r²SCAN predicts that Co10Ni3Si30 (cobalt nickel silicide) in R-3m has a formation energy of -0.35 eV/atom. HSE predicts that MgB2N2 in R-3m has a calculated least direct gap of 5.59 eV. r²SCAN predicts that Hf5Ni15C in P63mc (no spin) has a volume of 12.4 Å³/atom. the study of a defect (r²SCAN, against HSE06's band edges) predicts that the K_Ba defect in BaPbTe2 (barium lead telluride) in R-3m has a defect's formation energy in mid-gap, under the growth that favours it of -0.37 eV. r²SCAN gives the (112) surface of LuRhO3 in Pnma (on: cation) an adsorption energy of NH3 on a metal or metalloid ion of -2.06 eV. r²SCAN predicts that Gd3Bi2O8 (gadolinium bismuth oxide) in Cm has a density of 8.34 g/cm³, an energy above competing phases of 98 meV/atom and a cohesive energy of 5.62 eV/atom. r²SCAN predicts that the (101) surface plane of CaPdAs (calcium palladium arsenide) in Pnma (remark: on (101), next to Pd) has a barrier to splitting adsorbed H2 in r2SCAN of 0.24 eV, an energy of H2's fragments side by side in r2SCAN of -0.16 eV and a transition-state energy for splitting H2 in r2SCAN of 0.13 eV. r²SCAN gives the (110) surface plane of Sc2AgGa intermetallic in Fm-3m a surface energy of 1.33 J/m2. the study of a defect (r²SCAN, along one configuration coordinate) gives the P_S defect in Li2HgAl2S5 (lithium mercury aluminum sulfide) in C2221 a room-temperature width of the acceptor's emission band of 0.43 eV and a defect's Huang-Rhys factor of 13.6. r²SCAN+U predicts that La2Zn2O5 (lanthanum zinc oxide) in Pnma has a net magnetic moment of 0.00 μB/atom. r²SCAN predicts that PdPt5 intermetallic in P-3m1 has a bulk modulus of 251 GPa. r²SCAN gives the (010) surface of CaLu5Sc5SiO18 in Cm a surface energy of 1.34 J/m2. r²SCAN gives Nd5NSe4 in P-1 (remark: 4f moments left out) a net magnetic moment of 0.00 μB/atom. r²SCAN predicts that Be2TeO5 in C2/c has a shear modulus of 89 GPa and a Young's modulus of 215 GPa. r²SCAN predicts that TlMg5RhSn11O30(001) in Cm (remark: may be polar) has a surface energy of 1.14 J/m2. r²SCAN+rVV10 gives BaLaHOF2 in P4/nmm an energy above competing phases of 37 meV/atom. r²SCAN+rVV10 gives SrScSb (strontium scandium antimonide) in P4/nmm a shear modulus of 29 GPa and a Young's modulus of 73 GPa. r²SCAN+rVV10 gives the (001) surface of Sb2TeSe3 in P21/m a surface energy of 0.27 J/m2. r²SCAN gives SrPa2O6 (strontium protactinium oxide) in P-31m a density of 7.00 g/cm³ and a cohesive energy of 7.20 eV/atom. HSE predicts that GdIn15Ge8Te48 in P1 has a calculated band gap of 0.73 eV. r²SCAN gives the He_i defect in Ba2Sc2O5 (barium scandium oxide) in P4/mmm a binding energy of one added He atom of -0.40 eV, a volume that one added He atom takes up of 2.4 Å³ and a change of the cell's net moment with one He atom added of 0.00 μB. r²SCAN+rVV10 predicts that CuHgZnBeAlTe5 in C2 has a net magnetic moment of 0.00 μB/atom. r²SCAN predicts that Ni5Pt6 intermetallic in P1 has a shear modulus of 80 GPa and a Young's modulus of 215 GPa. r²SCAN+rVV10 predicts that AgCSO3F3 in R-3 has a volume of 13.8 Å³/atom. Measurements on AgCSO3F3 (R-3) find a volume of 14.78 Å³/atom (100 K, diffraction).